When ReMg$_{4}$N$_{4}$ (P$\bar{4}$3m, no. 215) (biaxial ε$_{∥}$ = +1.5%, (001) plane) is calculated with PBEsol, the density is 4.938 g/cm^3, the average nearest-neighbor distance ⟨d$_{NN}$⟩ is 2.077 Å, the shortest Mg–neighbor distance in the first coordination shell is 2.123 Å, the maximum distance from Mg to its first-shell neighbors is 2.445 Å and the (001) out-of-plane strain is -0.929 %.
We ran PBEsol on In2GaSb2P (Imm2) and found that its density is 5.412 g/cm^3, its average nearest-neighbor distance ⟨d$_{NN}$⟩ is 2.627 Å, its a is 4.345 Å, its lattice parameter b is 4.385 Å, its lattice parameter c is 18.48 Å and its mean distance d$_{avg}$ of the 4 nearest atoms from the P site is 2.542 Å.
We ran PBE on cubic perovskite SnBaO$_{3}$ (biaxial ε$_{∥}$ = +1.2%, (110) plane) and found that its density is 6.823 g/cm^3, its average nearest-neighbor distance ⟨d$_{NN}$⟩ is 2.264 Å, its shortest Sn–neighbor distance in the first coordination shell is 2.093 Å, its maximum distance from Sn to its first-shell neighbors is 2.112 Å and its (110) out-of-plane strain is -0.681 %. In experiments on unstrained SnBaO3 (perovskite type, Pm-3m), the density is 7.232 g/cm³ (X-ray cell volume).
When HgMgSeTe (P3m1, no. 156) is calculated with PBEsol, the density is 5.796 g/cm^3, the average nearest-neighbor distance ⟨d$_{NN}$⟩ is 2.650 Å, the a is 4.448 Å, the lattice parameter c is 7.215 Å and the mean distance d$_{avg}$ of the 4 nearest atoms from the Mg site is 2.709 Å.
We ran PBEsol on Ga4Al2P3N3 (Pm) and found that its density is 4.259 g/cm^3, its average nearest-neighbor distance ⟨d$_{NN}$⟩ is 2.050 Å, its a is 6.076 Å, its lattice parameter b is 3.491 Å, its lattice parameter c is 8.599 Å and its ∠(a, c) of the conventional cell is 90.33 degrees.
When IrPd2NiGe4 (Pm) is calculated with PBEsol, the density is 10.40 g/cm^3, the average nearest-neighbor distance ⟨d$_{NN}$⟩ is 2.431 Å, the a is 5.589 Å, the lattice parameter b is 3.514 Å, the lattice parameter c is 6.131 Å and the ∠(a, c) of the conventional cell is 90.06 degrees.
When rock-salt HfN (Fm-3m) is calculated with PBEsol, the density is 13.97 g/cm^3, the average nearest-neighbor distance ⟨d$_{NN}$⟩ is 2.253 Å, the a is 4.507 Å and the mean distance d$_{avg}$ of the 6 nearest atoms from the Hf site is 2.253 Å. In experiments on it, the density is 13.7 g/cm³ and a = 4.521 Å (rocksalt, diffraction).
We ran PBEsol on Na2KScF6 (Fm-3m) and found that its density is 2.324 g/cm^3, its average nearest-neighbor distance ⟨d$_{NN}$⟩ is 2.272 Å, its a is 8.869 Å and its mean distance d$_{avg}$ of the 6 nearest atoms from the Sc site is 2.000 Å.
We ran PBEsol on SiO$_{2}$ (C2/m, no. 12) and found that its density is 3.656 g/cm^3, its average nearest-neighbor distance ⟨d$_{NN}$⟩ is 1.689 Å, its a is 10.60 Å, its lattice parameter b is 3.464 Å, its lattice parameter c is 6.173 Å and its ∠(a, c) of the conventional cell is 105.5 degrees. In experiments on SiO2 (amorphous, fused quartz), the density is 2200 kg/m³ (298 K).
We ran PBEsol on AlScPAs (Pmn2$_{1}$, no. 31) and found that its density is 3.326 g/cm^3, its average nearest-neighbor distance ⟨d$_{NN}$⟩ is 2.436 Å, its a is 4.086 Å, its lattice parameter b is 7.732 Å, its lattice parameter c is 5.620 Å and its mean distance d$_{avg}$ of the 4 nearest atoms from the Sc site is 2.652 Å.
We ran r2SCAN on CoPd$_{5}$Ge$_{3}$ (Amm2, no. 38) and found that its density is 10.27 g/cm^3, its average nearest-neighbor distance ⟨d$_{NN}$⟩ is 2.438 Å, its a is 3.620 Å, its lattice parameter b is 11.33 Å, its lattice parameter c is 6.378 Å and its mean distance d$_{avg}$ of the 4 nearest atoms from the Co site is 2.340 Å.
We ran r2SCAN on Si4Ge3C (P-43m) (-3% biaxial strain in the (001) plane) and found that its density is 4.106 g/cm^3, its average nearest-neighbor distance ⟨d$_{NN}$⟩ is 2.122 Å, its shortest C–neighbor distance in the first coordination shell is 1.994 Å, its maximum distance from C to its first-shell neighbors is 1.994 Å and its (001) out-of-plane strain is 2.093 %.